compound  symmetry  case  measured  method  result
ZnTa2O6  P42/mnm  -  -  r2SCAN  K_0 207 GPa
orthorhombic Hg3GeTe5  C2221  -  -  HSE06  calculated bandgap energy 0.9 eV
(110)-oriented tetragonal LiBiSnS4 surface  P4/nnc  -  -  r2SCAN+rVV10  surface energy σ 0.3 J/m^2
(110)-oriented tetragonal Ba2BiCdO6 surface  I4/m  -  -  r2SCAN  surface energy σ 0.7 J/m^2
hexagonal SrHgZn4  P-6m2  -  -  r2SCAN  signed spin polarisation of the current (majority +, minority −) 0.00 %; smallest principal plasma frequency 5.24 eV; maximum directional plasma frequency ω_p,max 6.43 eV; resistivity–mean free path product 13.7 10⁻¹⁶ Ω m²; ρλ along the best axis 11.8 10⁻¹⁶ Ω m²; ρ_0λ along the worst transport axis 14.9 10⁻¹⁶ Ω m²
MoTe2  C2/m  -  -  r2SCAN  shear modulus of elasticity 15 GPa; Young's modulus (Y) 37 GPa
trigonal Lu10Bi2Pt2Sn7Ge3O42  P-3m1  -  -  r2SCAN  E_form -2.5 eV atom⁻¹
(310)-oriented tetragonal ScHf4MoTc2O surface  P4/mmm  -  -  r2SCAN  WF 3.4 eV
Lu2MoCo2  Immm  -  -  r2SCAN  maximum local magnetic moment 0.96 μB; volume magnetization μ_0M 0.00 T; abs(P(E_F)) 0.00 %; energy of the lowest non-ferromagnetic order relative to the ferromagnetic state -25 meV per magnetic atom
(0001)-oriented hexagonal Y8CuP5S3 surface  P63/mmc  -  -  r2SCAN  WF 4.4 eV
(11-20)-oriented rhombohedral LiVO3 surface  R3c  -  -  r2SCAN+rVV10  surface energy σ 1.1 J/m^2
cubic SrWO4  Ia-3d  temperature: 300  SrWO4 (I41/a): thermal conductivity 2.95 W/(m K) (along c, at 303 K, by the laser flash method, on a single crystal)  r2SCAN+U  κ_ph ∥ c (300 K, BTE, r2SCAN with Hubbard U) 0.91 W m-1 K-1
rocksalt PaC  -  -  -  r2SCAN+rVV10  crystal density 12.37 g/cc; energy relative to the most stable decomposition products -52 meV per atom; atomization energy per atom 7.86 eV atom⁻¹; DOS at E_F 0.76 per eV per atom
tetragonal AgCd2AlSe4  I-42m  -  -  r2SCAN+rVV10  BTE-calculated LTC along the a axis at 300 K using r2SCAN 1.61 W m-1 K-1; r2SCAN lattice thermal conductivity κ_L in the b direction at 300 K from the phonon Boltzmann equation 1.61 W m-1 K-1; lattice thermal conductivity along the c axis at 300 K (BTE, r2SCAN) 1.67 W m-1 K-1; MFP below which phonons contribute 50% of κ_lat at 300 K (r²SCAN, BTE) 78.2 nm; direction-averaged phonon thermal conductivity of the isotopically pure crystal at 300 K from the Boltzmann transport equation with r2SCAN 1.64 W m-1 K-1; 4ph scattering rate Γ_4ph normalised by the total rate for heat-carrying modes at 300 K (BTE with r2SCAN force constants) 34.4 %
tetragonal MgCuGe  P4/nmm  -  -  PBEsol  shear modulus of elasticity 37 GPa; Young's modulus (Y) 96 GPa
Y4Mg3In14Sn3N24  Cm  -  -  r2SCAN  crystal density 6.25 g/cc; energy relative to the most stable decomposition products 46 meV per atom; atomization energy per atom 4.21 eV atom⁻¹